Calculations on BaMg2Si2 (I4/mmm, no. 139) with DFT-PBEsol yield a cell volume per atom of 23.2 Å³ per atom. As measured, it has a volume of 23.98 Å³/atom (diffraction). With DFT-PBEsol, we obtain for Fe4Hf5Pd (P4/mmm, no. 123) a cell volume per atom of 15.4 Å³ per atom. Calculations on NiSi (nickel monosilicide) (P4/mmm, no. 123) with DFT-r2SCAN yield a cell volume per atom of 10.9 Å³ per atom. As measured, NiSi (Pnma) has a volume of 12.15 Å³/atom (diffraction). With DFT-PBEsol, we obtain for Ge4NiPt2 (R-3m, no. 166) a cell volume per atom of 16.4 Å³ per atom. Calculations on Pd5Zn4Al (P4/mmm) with DFT-PBEsol yield a cell volume per atom of 13.8 Å³ per atom. Calculations on Bi2Ti (Fddd, no. 70) with DFT-PBEsol yield a cell volume per atom of 23.5 Å³ per atom. Calculations on HfMoO5 (Pm, no. 6) with DFT-PBEsol yield a cell volume per atom of 12.8 Å³ per atom. With DFT-HSE06, we obtain for S4SnZn3 (P-43m, no. 215) a cell volume per atom of 23.1 Å³ per atom. With DFT-PBEsol, we obtain for Bi3GaO6 (P21/c, no. 14) a cell volume per atom of 13.8 Å³ per atom. Calculations on Ge2SnTe4 (C2/m, no. 12) with DFT-r2SCAN yield a cell volume per atom of 30.4 Å³ per atom. With DFT-PBEsol, we obtain for InLaRh (P-62m, no. 189) a cell volume per atom of 22.4 Å³ per atom. Calculations on AlCuNiZr (F-43m, no. 216) with DFT-r2SCAN yield a cell volume per atom of 14.5 Å³ per atom. With DFT-r2SCAN, we obtain for ordered SrMg0.5Zn0.5 (R3m, no. 160) a cell volume per atom of 38.6 Å³ per atom. Calculations on AsCa3Cu3PSb (P-62c, no. 190) with DFT-r2SCAN yield a cell volume per atom of 19.4 Å³ per atom. Calculations on Ba3Ca4 (I4/mmm, no. 139) with DFT-PBEsol yield a cell volume per atom of 47.7 Å³ per atom. With DFT-r2SCAN, we obtain for Zr2Ag2Si3Ge (P-4m2) a cell volume per atom of 17.3 Å³ per atom. Calculations on Ag4Au5Cu (P2/m, no. 10) with HISS yield a cell volume per atom of 17.0 Å³ per atom. With PET-MAD-S 1.6+D3(BJ) (machine-learned potential), we obtain for ZrSe2 (R-3m) a cell volume per atom of 25.9 Å³ per atom. With DFT-r2SCAN, we obtain for MgC2 (magnesium dicarbide) (P42/mnm, no. 136) a cell volume per atom of 12.7 Å³ per atom. With DFT-r2SCAN, we obtain for Te4Ti (P4/mcc, no. 124) a cell volume per atom of 30.3 Å³ per atom. Calculations on GePrRu (P4/nmm, no. 129) with DFT-PBEsol yield a cell volume per atom of 20.1 Å³ per atom. Calculations on BaBi4Ca4S2Sr3 (Amm2, no. 38) with DFT-PBEsol yield a cell volume per atom of 33.6 Å³ per atom. Calculations on CuInSn2 (P4/mmm, no. 123) with PET-OMat-S (machine-learned potential) yield a cell volume per atom of 23.3 Å³ per atom. Calculations on HgMgSe2Te2Zn2 (Pm, no. 6) with DFT-HSE06 yield a cell volume per atom of 28.4 Å³ per atom.